Simulation summary

At the PET-OMat-S (machine-learned potential) level, tetragonal Al3AgRu4Ti2 (space group #99) shows a compression modulus of 156 GPa.
According to MACE-MPA-0+D3(BJ) (machine-learned potential), monoclinic MgH4ZnO4 (space group #10) has a compression modulus of 72 GPa.
According to MACE-MPA-0 (machine-learned potential), tetragonal Li4Fe4As3Bi (space group #99) has a compression modulus of 50 GPa.
According to DFT (PBE), cubic niobium nitride has a compression modulus of 309 GPa. In the lab, NbN (Fm-3m) shows a bulk modulus of 319 GPa (on a polycrystal).